First-principles data

Task: estimate the r²SCAN result for α-TeVO<sub>4</sub>.
Answer: lattice constant a 5.110 Å, lattice constant b 4.938 Å, lattice constant c 12.67 Å, density 5.244 g/cm³, mean distance to the nearest neighbour 1.837 Å and β of the conventional cell 106.1 °
Experiment gives it a = 4.392, b = 13.515 Å (beta, monoclinic, single crystal, 10 K, single-crystal neutron diffraction, on the paper's own axes).

Task: estimate the HSE06 result for Nb2TaMo5W (space group Cm).
Answer: density of states within about 0.4 eV of the Fermi level 0.417 states/eV per atom